DFT results

With r2SCAN, we obtain for MoRh2Pt6 (P-31m) a shear modulus of 101 GPa and a Young's modulus of 271 GPa.

With r2SCAN, we obtain for trigonal Hf3C2P2 (P-3m1, trigonal) a shear modulus of 106 GPa and a Young's modulus of 266 GPa.

With r2SCAN, we obtain for hexagonal CaRh3Ga2 (P6/mmm, hexagonal) a shear modulus of 66 GPa and a Young's modulus of 172 GPa.

Calculations on Lu2Hf3 (P2/m) with r2SCAN yield a shear modulus of 43 GPa and a Young's modulus of 108 GPa.

Calculations on PbSbF7 (P21) with r2SCAN yield a shear modulus of 9 GPa and a Young's modulus of 23 GPa.

Calculations on monoclinic Ga7As3O18 (P2_1/c, monoclinic) with r2SCAN+rVV10 yield a shear modulus of 107 GPa and a Young's modulus of 278 GPa.

With r2SCAN+rVV10, we obtain for trigonal HfSb6SiTe12 (P3m1, trigonal) a shear modulus of 18 GPa and a Young's modulus of 46 GPa.

When YTaO4 (P2/c) is measured, the Young's modulus is 182 GPa (film, nanoindentation). Calculations on M-type YTaO4 with r2SCAN yield a shear modulus of 78 GPa and a Young's modulus of 202 GPa.

Calculations on orthorhombic Er2S3 (Pnma, orthorhombic) with r2SCAN yield a shear modulus of 48 GPa and a Young's modulus of 122 GPa.

With r2SCAN, we obtain for orthorhombic Sc4Se2S (Cmmm, orthorhombic) a shear modulus of 43 GPa and a Young's modulus of 110 GPa.

With r2SCAN+rVV10, we obtain for triclinic LiCa2IBr2ClF (P-1, triclinic) a shear modulus of 6 GPa and a Young's modulus of 17 GPa.

In the lab, SrO (Fm-3m) shows a Young's modulus of 142.3 GPa (300 K, Hill average of single-crystal elastic constants). In the lab, SrO (cubic, Fm-3m) shows a shear modulus of 59 GPa (polycrystal, 293 K). With r2SCAN, we obtain for SrO (P63/mmc) a shear modulus of 54 GPa and a Young's modulus of 136 GPa.